Computed values

Pb8SSe6Te (Cmmm), Te_{Pb}^0 center (next to 6 Se), 32-atom cell by GGA-PBEsol (remark: doubtful) → net spin magnetisation per cell 0.325 μ_B, highest spin magnetic moment among all atomic sites 0.107 μ_B
WTi2VC4 (R-3m), neutral V-on-W antisite, 32-atom cell by TM → DOS near EF (about ±0.4 eV) 0.384 states/eV per atom
(110) Sc5GeTe4 surface (I4/m), 12.9 Å film by r²SCAN → mean distance to the closest neighbouring atom 2.760 Å, geometric slab thickness excluding atomic radii 12.04 Å, minimum nearest-neighbour distance 2.586 Å
Co2Ni2InSnSb2 (Pmm2) by r²SCAN → transverse wave speed cT in a polycrystalline solid 2.533 km/s, θD from elastic constants 328.8 K
Hf2Pd9Bi (P4/mmm), C_{i}^0 center, 24-atom cell, from the pure elements by TM (remark: doubtful: it includes the strain energy of another functional's geometry) → E_f 2.56 eV
ScPdGe (P31m) by GGA-PBEsol → DOS near EF (about ±0.4 eV) 0.551 states/eV per atom
In8P5Sb3 (Pm), As_{Sb} center (site 1 of 3), 1 in 6 by r²SCAN → unit-cell parameter a 8.681 Å, b-axis lattice constant 4.326 Å, length of lattice vector c 12.23 Å, doped-site bond distance d_avg, averaged over the 4 nearest neighbours 2.626 Å, ΔV_atom/V_atom -1.431 %
Se2PtS6 (C2/m) by PET-MAD-S 1.6+D3(BJ) (machine-learned potential) → atomic volume 20.5 Å³/atom
Ga2AlB3As6 (Cm) by r²SCAN → unit-cell parameter a 16.09 Å, b-axis lattice constant 3.672 Å, length of lattice vector c 7.466 Å
(11-20) beta-SrCN2 surface, 7.9 Å film by HSE → valence band maximum below the vacuum level 4.80 eV
Ge2Sb4S3Te5 (Cm), S_{Sb}^0 center (next to 3 S and 3 Te), 42-atom cell, from the pure elements by rev-vdW-DF2 (remark: doubtful: it includes the strain energy of another functional's geometry) → E_f 1.34 eV
orthorhombic La2CuO4, Sc_{La} center, 1 in 8 by r²SCAN (remark: doubtful: the result may have an error that comes from the set-up or the analysis) → doped-site bond distance d_avg, averaged over the 8 nearest neighbours 2.382 Å
Hf2Zr2C3 (P-1) by r2SCAN+SOC (remark: doubtful: it includes the strain energy of another functional's geometry) → formation energy per atom -1.00 eV per atom
Cu3Au-type PdCu3, Mg_{Pd} center, 1 in 8 by LDA (remark: doubtful: it includes the strain energy of another functional's geometry) → ΔE_sub -0.02 eV
(11-20) CoNi2Cu5 surface (R3m), 6.2 Å film by r2SCAN+rVV10 (remark: doubtful: it includes the strain energy of another functional's geometry) → surface energy per unit area 2.38 J m⁻²
(100) PuOBr surface (P4/nmm), 8.1 Å film by PBEsol+SOC → surface energy per unit area 0.73 J m⁻²
IrPtPd2Ge4 (Pm) by PET-OMAD-S (machine-learned potential) → atomic volume 15.7 Å³/atom
Zn2Hg2SeTe3 (Cm) by SCAN+rVV10 → calculated band gap Eg 0.00 eV
AgIn6Au5Sn3 (P1), Sn_{Au}^0 center (next to 1 Ag, 6 In and 1 Sn), 30-atom cell by r²SCAN → DOS near EF (about ±0.4 eV) 0.319 states/eV per atom
HfSe3 (P21/m) by rev-vdW-DF2 → calculated maximum bandgap in the neighbourhood of the Fermi energy 0.295 eV, calculated energy separation between the highest filled and lowest empty states 0.295 eV [observed: band gap = 1.02 eV]
Tl4InBr5 (I4/m) by PET-MAD-S 1.6 (machine-learned potential) → shear modulus (VRH average) 4.88 GPa, Young's modulus (Voigt–Reuss–Hill average) 13.49 GPa, C11 36.40 GPa, C12 13.19 GPa, C13 7.41 GPa, C33 42.61 GPa
(11-20) Ti4CP2N surface (P-3m1), 7.8 Å film by vdW-DF3-opt2 → DOS near EF (about ±0.2 eV) 0.475 states/eV per atom
(100) Mg2LaPt2 surface (I4/mmm), 4.1 Å film by N12 (remark: doubtful) → DOS near EF (about ±0.2 eV) 0.582 states/eV per atom
TaNb3Ga2 (Amm2) by N12 → atomic volume 16.8 Å³/atom